| formula | symmetry | functional | volume [Å³ per atom] | expt. |
|---|---|---|---|---|
| hexagonal HgSbTe2 | #187 | DFT-LDA | 35 | - |
| monoclinic Cd5HgS3Se3 | #6 | PET-OMAD-S+D3(BJ) (machine-learned potential) | 26 | - |
| orthorhombic GaScTe2Zr5 | #38 | PET-OMat-S (machine-learned potential) | 22 | - |
| pyrochlore Lu2Zr2O7 | Fd-3m | r²SCAN+rVV10 | 13 | - |
| Ag | R-3m | r²SCAN+D4 | 17 | Ag (Fm-3m): volume = 17.06 Å³/atom (diffraction) |
| zinc-blende AlAs | F-43m | GGA-PBE | 24 | volume = 22.67 Å³/atom (diffraction) |
| 2H-tungsten disulphide | - | rev-vdW-DF2 | 18 | volume = 17.68 Å³/atom (diffraction) |
| monoclinic ordered Hf0.5Zr0.5SeTe | #6 | PBE+D3(BJ) | 26 | - |
| monoclinic Co2Cu | #10 | EAM (force field) | 11 | - |
| tetragonal perovskite BTO | - | MACE-MPA-0 (machine-learned potential) | 13 | volume = 12.81 Å³/atom (298 K, diffraction) |
| α-PbF2 | Pnma | GGA-PBE | 17 | volume = 16.01 Å³/atom (diffraction) |
| orthorhombic CsO (cesium peroxide) | #71 | MACE-MPA-0 (machine-learned potential) | 28 | volume = 26.11 Å³/atom (diffraction) |
| rhombohedral CdCuSe2 | #160 | GGA-PBE | 26 | - |
| tetragonal zircon BVO | #141 | GGA-PBE | 15 | volume = 14.63 Å³/atom (diffraction) |
| monoclinic AlInO3 | #8 | vdW-DF-C09 | 11 | - |
| trigonal Cd6SSe5 | #157 | GGA-PBEsol | 28 | - |
| hexagonal CrMo3N4 | #187 | r²SCAN | 9 | - |
| monoclinic Ge2S5Sb2 | #8 | GGA-PBEsol | 22 | - |
| monoclinic AuCo2NiSn4 | #10 | PET-OMat-S (machine-learned potential) | 19 | - |
| hexagonal Al7Ni | #187 | PET-OMat-S (machine-learned potential) | 15 | - |
| orthorhombic Ge2PdPt | #31 | MACE-MPA-0 (machine-learned potential) | 17 | - |
| orthorhombic CMoW | #18 | GGA-PBE | 13 | - |
| m-zirconium dioxide | - | GGA-PBEsol | 12 | volume = 11.74 Å³/atom (diffraction) |
| tetragonal PbSnTe2 | #123 | PET-OMAD-S (machine-learned potential) | 32 | - |
| ZrOTe | P213 | DFT-LDA | 18 | - |
| zincblende tin carbide | - | optB88-vdW | 17 | - |
| B2 AlRu | #221 | PET-MAD-S 1.6 (machine-learned potential) | 13 | volume = 13.39 Å³/atom (diffraction) |
| hexagonal lanthanum(III) chloride | #176 | DFT-LDA | 25 | - |
| gamma-gallium(II) selenide | - | PET-OMat-S+D3(BJ) (machine-learned potential) | 24 | GaSe (P63/mmc): volume = 24.24 Å³/atom (diffraction) |
| tetragonal KAlF4 (potassium aluminum tetrafluoride) | #119 | r²SCAN+rVV10 | 15 | KAlF4 (P4/mbm): volume = 13.06 Å³/atom (diffraction) |
| CoNi2Si6 | P-3m1 | PET-OMat-S (machine-learned potential) | 13 | - |
| Mg3SSe2 | P3m1 | MACE-MPA-0+D3(BJ) (machine-learned potential) | 25 | - |